formula, space group, observed, method, incompressibility [GPa]
CaAuSi (calcium gold silicide), Pmma, -, PET-OMAD-S (machine-learned potential), 69
KN3 (potassium nitride), P4/mmm, "KN3 (I4/mcm): bulk modulus 18.6 GPa (powder, X-ray equation of state)", PET-OMat-S (machine-learned potential), 19
Mg2NiAg, Fm-3m, -, LDA, 94
BaPdAlIn intermetallic, R3m, -, PET-MAD-S 1.6 (machine-learned potential), 52
V6IrGa intermetallic, Pm-3, -, PBEsol, 222
K3Ag3Sb2 (potassium silver antimonide), R-3m, -, PBEsol, 22
MgSeO4, I-4, -, PET-OMAD-S (machine-learned potential), 13
In2GaAs2Sb, P-3m1, -, PET-MAD-S 1.6 (machine-learned potential), 62
MoCu3Al2 intermetallic, P4/mmm, -, HSE06, 153
Ag2HgSnSe4, I-42m, -, PBEsol, 54
AlGaS2Te, Cc, -, PBEsol, 28
VB3, R-3m, -, PET-MAD-S 1.6 (machine-learned potential), 221
Ba2AlBiO6 (barium aluminum bismuth oxide), Fm-3m, -, PBEsol, 141
ZrPd2P2 (zirconium palladium phosphide), P-3m1, -, PET-OMat-S (machine-learned potential), 142
perovskite KZnF3, -, bulk modulus 77.6 GPa (from measured elastic constants), AFQMC, 77
CdSnSeTe, R-3m, -, PET-OMat-S (machine-learned potential), 46
Cd4Zn2Se2TeS3, P1, -, PET-MAD-S 1.6 (machine-learned potential), 55
AgGaGe5 (silver gallium germanide), P4/mmm, -, PBEsol, 75
Zr6ScGa2P3, C2/m, -, MACE-MPA-0 (machine-learned potential), 104
Al2GaB2P5, Cm, -, PBEsol, 106
Mg2CdZn2Se5, R3m, -, PBEsol, 54
Ga3Al3As2Sb4, P3m1, -, PBEsol, 56
NaLiSn2Br6, R3, -, PET-OMat-S (machine-learned potential), 9
YScB4 (yttrium scandium boride), P6/mmm, -, HSE06, 184
ZrCu2Sn intermetallic, P6_3/mmc, -, PBEsol, 132
Cd2Hg2STe3, Pmm2, -, PET-OMAD-S (machine-learned potential), 44
MnNbPt2 intermetallic, P4/mmm, -, PBEsol, 244
alpha-cristobalite SiO2, P41212, "bulk modulus 16.4 GPa (single crystal, Brillouin scattering)", PET-OMAD-S (machine-learned potential), 12
GdIr2Ga2, I4/mmm, -, MACE-MPA-0 (machine-learned potential), 129
Ta3NbHf2C6 (tantalum niobium hafnium carbide), P3m1, -, PET-OMAD-S (machine-learned potential), 276
Ba2Sc2P2O, I4/mmm, -, PBEsol, 31
fluorite-type Al2Cu, Fm-3m, "Al2Cu (I4/mcm): bulk modulus 113.4 GPa (4.2 K, ultrasonic pulse-echo)", PBEsol, 102